Calculated properties

Within MS2, LiH (space group Fm-3m) is found to have an effective isotropic shear modulus μ of 46.5 GPa, an E (polycrystalline average) of 99.6 GPa, an effective isotropic Poisson ratio of 0.0695, a c12 of 12.7 GPa and a c13 of 12.7 GPa. When it is measured, the shear modulus is 36 GPa (isotropic average of measured elastic constants), the Young's modulus is 76 GPa (polycrystal, 298 K, 7Li isotope, ultrasound), the Poisson's ratio is 0.089 (polycrystal, 298 K, 7Li isotope, Voigt average of single-crystal constants, ultrasound) and the C12 is 15.4 GPa (single crystal, 298 K, 7Li isotope, adiabatic).

Rb (space group Im-3m) was studied in MS2, where its effective isotropic shear modulus μ equals 0.961 GPa, its E (polycrystalline average) equals 2.59 GPa, its effective isotropic Poisson ratio equals 0.348, its c11 equals 3.2 GPa, its c12 equals 2.7 GPa and its c13 equals 2.7 GPa. In experiments on it, the shear modulus is 0.91 GPa (bcc, 298 K), the Young's modulus is 2.35 GPa (bcc, 300 K, annealed), the Poisson's ratio is 0.292 (bcc), the C11 is 2.96 GPa (bcc) and the C12 is 2.5 GPa (bcc, 298 K).

rock-salt LiBr was studied in LAK, where its effective isotropic shear modulus μ equals 17.0 GPa, its E (polycrystalline average) equals 42.3 GPa, its effective isotropic Poisson ratio equals 0.245, its c11 equals 43.4 GPa, its c12 equals 19.8 GPa and its c13 equals 19.8 GPa. When it is measured, the shear modulus is 15.06 GPa (rock salt, 295 K, Hill average of single-crystal elastic constants, ultrasonic pulse), the Young's modulus is 37.67 GPa (NaCl structure, polycrystal, 298 K, Voigt-Reuss-Hill average of single-crystal constants, from single-crystal elastic constants), the Poisson's ratio is 0.255 (NaCl structure, polycrystal, 298 K, Voigt-Reuss-Hill average of single-crystal constants, from single-crystal elastic constants), the C11 is 39.4 GPa (300 K) and the C12 is 18.8 GPa (rock salt, single crystal).

cubic K (space group Im-3m) was studied in LAK, where its effective isotropic shear modulus μ equals 1.28 GPa, its E (polycrystalline average) equals 3.46 GPa, its effective isotropic Poisson ratio equals 0.346, its c11 equals 4.3 GPa, its c12 equals 3.4 GPa and its c13 equals 3.4 GPa. When it is measured, the shear modulus is 1.3 GPa (bcc), the Young's modulus is 3.54 GPa (bcc, 90 K), the Poisson's ratio is 0.35 (bcc, 298 K, annealed), the C11 is 3.7 GPa (300 K) and the C12 is 3.1 GPa (cubic, single crystal, 298 K, adiabatic).

Within revTPSS, cubic Na (space group Im-3m) is found to have an effective isotropic shear modulus μ of 2.84 GPa, an E (polycrystalline average) of 7.57 GPa, an effective isotropic Poisson ratio of 0.333, a c11 of 8.5 GPa, a c12 of 7.0 GPa and a c13 of 7.0 GPa. When it is measured, the shear modulus is 2.53 GPa (bcc, 298 K), the Young's modulus is 6.79 GPa (bcc), the Poisson's ratio is 0.32 (polycrystal), the C11 is 7.3 GPa (300 K) and the C12 is 6.1 GPa (bcc, single crystal, 298 K).

Within LAK, cubic Laves phase MgCu2 is found to have an effective isotropic shear modulus μ of 37.7 GPa, an E (polycrystalline average) of 99.3 GPa, an effective isotropic Poisson ratio of 0.315, a c11 of 128 GPa, a c12 of 70.4 GPa and a c13 of 70.4 GPa. Experiment gives it a shear modulus of 36 GPa (Voigt average from measured stiffnesses), a C11 of 125 GPa and a C12 of 71.7 GPa.